DFT results

monoclinic intermetallic CaAg3Ga3 (P21/m)
functional: SevenNet-l3i5 (machine-learned potential)
atomic volume: 19.5 A^3/atom

Hf3Te (I-4)
functional: optPBE-vdW
density of electronic states g(E) within roughly 0.4 eV on either side of the Fermi level: 0.695 states/eV per atom

2H-NbS2 (P63/mmc), Y substituting for Nb, 1 in 8
functional: PET-MAD-S 1.6 (machine-learned potential)
remark: doubtful: it includes the strain energy of another functional's geometry
energy of substitution: -0.21 eV

tetragonal ordered MgSe0.5Te0.5 (I-42d), (110) facet, t_film = 17.5 Å
functional: HISS
electron affinity: 3.07 eV

monoclinic Hf2Zr2Nb3N7 (hafnium zirconium niobium nitride) (C2/m), (100) facet, t_film = 9.9 Å
functional: r²SCAN+SOC
remark: doubtful: it includes the strain energy of another functional's geometry
surface energy γ: 2.12 J m⁻²

tetragonal intermetallic Pd6ZnBi (P4/mmm), Mg(Bi), 1-in-4 replacement
functional: HSE06 hybrid DFT
density of electronic states g(E) within roughly 0.4 eV on either side of the Fermi level: 0.526 states/eV per atom

rhombohedral BaSrBiSbO6 (R3)
functional: optB88-vdW
calculated widest DOS gap near the Fermi level EF: 2.141 eV
calculated energy of the lowest unoccupied state relative to the highest occupied state: 2.141 eV

monoclinic Cs2MnCl4 (cesium manganese chloride) (C2/m), Mn(i)^0, 28 atoms per supercell
functional: DFT (PBEsol)
remark: doubtful: the moment doesn't fit the electron count, so bands are partly filled on this k-mesh
total magnetic moment per cell: 3.392 μB
highest spin magnetic moment among all atomic sites: 4.301 μB

V4InAlC2 (P-6m2), Ga substituting for In, 1 in 4
functional: HSEsol
density of electronic states g(E) within roughly 0.4 eV on either side of the Fermi level: 0.410 states/eV per atom

α-Zn3V2O8, W(Zn) (site 2 of 2), 1-in-6 replacement
functional: r2SCAN meta-GGA
calculated widest DOS gap near the Fermi level EF: 1.973 eV
calculated energy of the lowest unoccupied state relative to the highest occupied state: 0.000 eV
experiment: undoped Zn3V2O8 (Cmce): band gap 2.96 eV (powder, UV-vis absorption edge with integrating sphere)

tetragonal YTaGe (yttrium tantalum germanide) (I4/mmm), Nb(Ta), 1-in-10 replacement
functional: optB88-vdW
density of electronic states g(E) within roughly 0.4 eV on either side of the Fermi level: 0.888 states/eV per atom

In2Sb4Se4Te5, nanosheet
functional: WC
calculated widest DOS gap near the Fermi level EF: 0.358 eV
calculated energy of the lowest unoccupied state relative to the highest occupied state: 0.358 eV

Pd5BiSe (P4/mmm), Ge substituting for Bi, 1 in 4
functional: mBEEF
remark: doubtful: it includes the strain energy of another functional's geometry
energy of substitution: -0.20 eV

tetragonal intermetallic Y3Ru2Au (P4/mmm), (110) facet, t_film = 7.2 Å
functional: HISS
density of electronic states g(E) within roughly 0.2 eV on either side of the Fermi level: 0.723 states/eV per atom

LaNiCuSi2 (lanthanum nickel copper silicide), (100)-oriented film, thickness: approx. 8 Å, indexing: ordered cell, substitution: Zn for outermost Cu
functional: r2SCAN meta-GGA
density of electronic states g(E) within roughly 0.2 eV on either side of the Fermi level: 0.456 states/eV per atom

tetragonal intermetallic Fe2Al (I4/mmm), (100) facet, t_film = 5.7 Å
functional: PET-OMat-S (machine-learned potential)
surface energy γ: 2.29 J m⁻²

In3Se4 (P-43m)
functional: HSE06 hybrid DFT
incompressibility: 27 GPa

tetragonal LiHg2AlSe4 (lithium mercury aluminum selenide) (I-4), Ag(Hg) (site 1 of 2), 1-in-10 replacement
functional: r2SCAN meta-GGA
calculated widest DOS gap near the Fermi level EF: 1.253 eV
calculated energy of the lowest unoccupied state relative to the highest occupied state: 0.000 eV

Hf2N2Se (Immm)
functional: DFT (PBEsol)
atomic volume: 17.2 A^3/atom

tetragonal intermetallic Ta8Pd (I4/mmm), (100) facet, t_film = 4.8 Å
functional: DFT (PBEsol)
workfunction: 3.85 eV

tetragonal intermetallic Hf2Au3 (P4/nmm), (001) facet, t_film = 14.9 Å
functional: HSE06 hybrid DFT
density of electronic states g(E) within roughly 0.2 eV on either side of the Fermi level: 0.799 states/eV per atom

YZr2Zn9 (R-3m)
functional: MACE-MPA-0 (machine-learned potential)
softest optical mode frequency at q = 0 (negative if unstable): 73.83 cm⁻¹

tetragonal intermetallic AgInSn2 (P4/mmm), (110) facet, t_film = 4.7 Å
functional: optB88-vdW
workfunction: 4.51 eV

hexagonal NaBeP (sodium beryllium phosphide) (P63/mmc), (11-20) facet, t_film = 7.3 Å
functional: DFT (PBEsol)
surface energy γ: 1.04 J m⁻²

Sr2Ni3, (110) film, about 9 Å thick
functional: HSE06 hybrid DFT
density of electronic states g(E) within roughly 0.2 eV on either side of the Fermi level: 0.488 states/eV per atom

trigonal LiRhS2 (lithium rhodium sulfide) (P-3m1)
functional: AM05
atomic volume: 15.6 A^3/atom

TaIrCo (P63/mmc), (10-10) surface, 11.0 Å film
functional: N12
density of electronic states g(E) within roughly 0.2 eV on either side of the Fermi level: 0.757 states/eV per atom

tetragonal Ba2HfO4 (barium hafnium oxide) (I4/mmm), Ta(Hf), 1-in-5 replacement
functional: WC
remark: doubtful: the moment doesn't fit the electron count, so bands are partly filled on this k-mesh
total magnetic moment per cell: 0.531 μB
highest spin magnetic moment among all atomic sites: 0.189 μB

cubic intermetallic MgZrZn2 (Fm-3m), (110) facet, t_film = 6.9 Å
functional: PET-MAD-S 1.6 (machine-learned potential)
surface energy γ: 1.29 J m⁻²

rhombohedral Fe3IrSi4 (iron iridium silicide) (R3), Al(Si) (next to 6 Fe, 1 Ir and 6 Si), 1-in-16 replacement
functional: r²SCAN+rVV10
remark: doubtful: the cells may differ in a second way, such as a distortion that only some of them made, so their differences needn't come from the stated change
highest spin magnetic moment among all atomic sites: 1.524 μB

orthorhombic intermetallic Pd5Ag2Cu2Sn3 (Imm2)
functional: BEEF-vdW
remark: doubtful: it includes the strain energy of another functional's geometry
formation energy: -0.24 eV per atom

orthorhombic intermetallic Mg2AgPd3Zn2 (Fmmm)
functional: DFT (PBEsol)
D_calc: 8.472 g/cm^3
mean NN distance: 2.704 Å
cell parameter a: 7.061 Å
b: 8.192 Å
c lattice constant: 8.220 Å
mean nearest-neighbour (NN) distance of silver for a coordination number of 12: 2.771 Å